When Fe2PtPd4Ni5 (space group Pm, monoclinic) is calculated with GGA-PBEsol, the density of states within about 0.4 eV of the Fermi level is 1.049 states/eV per atom, the spin polarisation near the Fermi level is -48.42 % and the largest spin moment on one atom is 3.029 μB.

When VS (space group Pnma) (-1.6% biaxial strain in the (010) plane) is calculated with LDA, the density of states within about 0.2 eV of the Fermi level is 0.912 states/eV per atom.

When Zr5Se8Te2 (space group P3m1, trigonal) is calculated with rev-vdW-DF2, the volume is 26.1 Å³ per atom.

We ran LDA on SnPt2Se6 (space group C2/m, monoclinic) ([010] axis strained uniaxially by -1%) and found that its hole mass (harmonic mean over directions) is 0.424 m_e.

We ran r²SCAN on RhZn2Ga (space group P21/m, monoclinic) (under biaxial strain of -0.5% in the (001) plane) and found that its volume is 13.9 Å³ per atom.

We ran GAM on MoPt4Ni3 (space group I4/mmm, tetragonal) and found that its density of states within about 0.2 eV of the Fermi level is 1.364 states/eV per atom.

When GeSe2 (space group Fdd2, orthorhombic) (+5.4% [100]/[010] shear strain) is calculated with GGA-PBEsol, the hole mass (harmonic mean over directions) is 2.102 m_e, the energy relative to the unstrained cell is 3.157 meV/atom and the shear stress is 0.643 GPa.

When Mg3Cd2Zn3O8 (space group Cm) (at 6 GPa) is calculated with PET-OMat-S (machine-learned potential), the volume is 12.8 Å³ per atom.

When Sn3Si3C4Ge2 (space group Cm, monoclinic) (under biaxial strain of +1.6% in the (001) plane) is calculated with MACE-MPA-0 (machine-learned potential), the volume is 17.0 Å³ per atom.

We ran HSE06+D3 on Cl (space group Cmce, orthorhombic) (at p = 6 GPa) and found that its lowest optical phonon at the zone centre (negative if imaginary) is 65.10 cm⁻¹.

We ran TASK on CdCoC4N4Se4 (space group I-4, tetragonal) and found that its largest spin moment on one atom is 2.630 μB.

We ran r²SCAN on Ba2AgAu4Sb3 (space group P-4m2, tetragonal) ([110] axis strained uniaxially by +1.5%) and found that its density of states within about 0.2 eV of the Fermi level is 0.268 states/eV per atom, its energy relative to the unstrained cell is 0.600 meV/atom and its uniaxial stress, positive in tension is 0.567 GPa.

We ran HSE06 on CuV2O6 (space group P-1, triclinic) and found that its lattice constant a is 3.596 Å, its lattice constant b is 5.068 Å, its lattice constant c is 6.794 Å, its density is 3.668 g/cm³, its mean distance to the nearest neighbour is 1.718 Å and its shortest distance from V to its first shell of neighbours is 1.629 Å. Experiment gives it a = 3.543 Å (diffraction, on the paper's own axes).

We ran LDA on Cs2MnF6 (space group P-3m1, trigonal) (remark: doubtful) and found that its electron effective mass is 7.06 electron masses.

When UCuSb2 (space group P4/nmm) is calculated with r²SCAN, the magnetic moment is 0.65 μB per atom.

We ran LDA on RbMgSb (space group P4/nmm, tetragonal) and found that its hole mass (harmonic mean over directions) is 0.463 m_e.

When Ta2SnSe4 (space group Imm2, orthorhombic) (under biaxial strain of +3.6% in the (100) plane) is calculated with SevenNet-0 (machine-learned potential), the energy relative to the unstrained cell is 13.10 meV/atom and the mean in-plane stress, positive in tension is 2.174 GPa.

We ran r²SCAN+D3(BJ) on Ti2PtSe6 (space group C2/m, monoclinic) and found that its formation energy is -0.97 eV per atom.

We ran MS-B86bl on Sc3InO6 (space group R3, rhombohedral) (remark: doubtful: it includes the strain energy of another functional's geometry) and found that its formation energy is -2.94 eV per atom.

We ran PET-OMat-S (machine-learned potential) on SrLa2Ni3Ag3 (space group P-62m, hexagonal) and found that its lowest optical phonon at the zone centre (negative if imaginary) is 49.35 cm⁻¹.

We ran HSE06 on MoCu2Al (space group P4/mmm) and found that its formation energy is 0.03 eV per atom.

We ran HSE06 on Sr2FeCuO4 (space group C2/m, monoclinic) (at p = 1.5 GPa) and found that its lattice constant a is 15.42 Å, its lattice constant b is 3.586 Å, its lattice constant c is 8.612 Å, its density is 5.003 g/cm³, its mean distance to the nearest neighbour is 1.967 Å and its shortest distance from O to its first shell of neighbours is 1.788 Å.

We ran PET-OMat-S (machine-learned potential) on SrHgGeSe4 (space group Ama2, orthorhombic) and found that its formation energy is -0.77 eV per atom.

We ran r²SCAN on MoCu (space group Pmma, orthorhombic) and found that its volume is 13.7 Å³ per atom.